Computed values

crystal & space group & case & functional & remark & result & measured \\
\hline
monoclinic Cu3Al2 intermetallic & C2/m & +0.5% (001) biaxial strain & DFT (PBEsol) & - & distance from copper to the furthest atom in its first coordination sphere 3.282 Å & - \\
monoclinic ordered Sn0.5Si0.5O2 & C2 & - & DFT-LDA & - & atomic volume 16.5 Å3/atom & - \\
ilmenite-type MnSnO3 & R-3 & P = 9 GPa & PBE0 & - & max. atomic spin moment m_s 4.557 μB & - \\
cubic TlBi intermetallic & Pm-3m & P = 1 GPa & revPBE+D3(BJ) & - & atomic volume 28.9 Å3/atom & - \\
monoclinic Ag5NiSn2 intermetallic & Pm & - & PET-OMat-S (machine-learned potential) & - & lowest zone-center optical phonon frequency (negative if imaginary) 47.21 1/cm & - \\
tetragonal Ga5N4Sb & I-4m2 & - & DFT (PBEsol) & - & average DOS within approximately ±0.2 eV of the Fermi level 0.248 states/eV per atom & - \\
tetragonal WCo3PtNi3 intermetallic & P-4m2 & - & vdW-DF-cx & - & average DOS within approximately ±0.2 eV of the Fermi level 1.086 states/eV per atom; near-E_F spin polarization -41.59 %; max. atomic spin moment m_s 0.897 μB & - \\
hexagonal Pd6Ge2Si & P-62m & - & WC & - & average DOS within approximately ±0.2 eV of the Fermi level 0.260 states/eV per atom & - \\
orthorhombic Al4O4TeSe & Cmmm & - & r2SCAN meta-GGA & - & ΔH_f -1.94 eV per atom & - \\
tetragonal silver mercury tin selenide Ag2HgSnSe4 & I-42m & - & MACE-MPA-0 (machine-learned potential) & - & shear modulus (VRH average) 10.80 GPa; E_VRH 29.74 GPa; elastic tensor component C11 47.81 GPa; elastic tensor component C12 37.29 GPa; elastic tensor component C13 36.19 GPa; elastic tensor component C33 48.10 GPa & - \\
Hf6O & P-31c & +2% biaxial strain in the (0001) plane & PET-OMat-S (machine-learned potential) & - & atomic volume 20.1 Å3/atom & - \\
monoclinic indium gallium aluminum nitride In2GaAl3N6 & Cm & - & LAK & - & conduction-band effective mass 0.24 m₀ & - \\
CsPbBr3 & Pm-3m & on the lattice of CsPbI3 & PBE+D3 & - & calculated direct band gap 2.143 eV & - \\
orthorhombic niobium titanium molybdenum carbide NbTi2MoC4 & Cmm2 & - & MACE-MPA-0 (machine-learned potential) & - & shear modulus (VRH average) 69.58 GPa; E_VRH 194.1 GPa & - \\
monoclinic Au3CuSn4 intermetallic & C2/m & - & PBEsol+D3(BJ) & - & average DOS within approximately ±0.2 eV of the Fermi level 0.336 states/eV per atom & - \\
fluorite-type SiO2 & Fm-3m & P = 8 GPa & BKS (force field) & - & atomic volume 6.7 Å3/atom & SiO2 (P3221) at ambient pressure: volume 12.56 Å³/atom (diffraction) \\
trigonal ordered Al0.5Ga0.5N & P3m1 & - & rSCAN & - & conduction-band effective mass 0.24 m₀ & - \\
Na2La2Si3O10 & I4/mmm & -2.4% biaxial strain in the (001) plane & DFT (PBEsol) & - & hole effective mass m_h* harmonically averaged over directions 1.240 m₀; energy relative to the unstrained structure 14.78 meV atom⁻¹; average in-plane stress (tensile positive) -9.713 GPa & - \\
rhombohedral scandium indium gallium oxide ScInGa2O6 & R3 & - & DFT (PBE) & doubtful: it includes the strain energy of another functional's geometry & ΔH_f -2.10 eV per atom & - \\
Nb & Im-3m & - & MS2 & - & average DOS within approximately ±0.2 eV of the Fermi level 1.524 states/eV per atom; mean Fermi velocity ⟨v_F⟩ 5.551 10⁵ m/s; shear modulus (VRH average) 22.55 GPa; E_VRH 64.99 GPa; elastic tensor component C11 252.8 GPa; elastic tensor component C12 147.8 GPa & shear modulus 37.5 GPa (bcc, polycrystal, 298 K, commercial purity), Young's modulus 103.07 GPa (298 K), C11 247 GPa (bcc), C12 132 GPa (single crystal, 298 K) \\
Ga2Al3P5 & R3m & - & r2SCAN meta-GGA & - & ΔH_f -0.66 eV per atom & - \\
rhombohedral gallium phosphide GaP & R-3m & (11-20) biaxial strain, ε_∥ = +1%, ε_⊥ = 0 & PBE+D4 & - & calculated energy gap 0.71 eV & unstrained GaP (F-43m): band gap 2.27 eV \\
monoclinic ordered GaP0.375As0.625 & P2 & uniaxial ε_[100] = -2.25%, ε_⊥ = 0 & CHGNet 0.3.0 (machine-learned potential) & - & energy relative to the unstrained structure 2.511 meV atom⁻¹; uniaxial stress (+ tensile, − compressive) -1.519 GPa & - \\
rhombohedral zirconium tin sulfide ZrSn3S8 & R-3m & - & PET-OMat-S (machine-learned potential) & without LO-TO splitting & top zone-centre optical mode 311 1/cm & - \\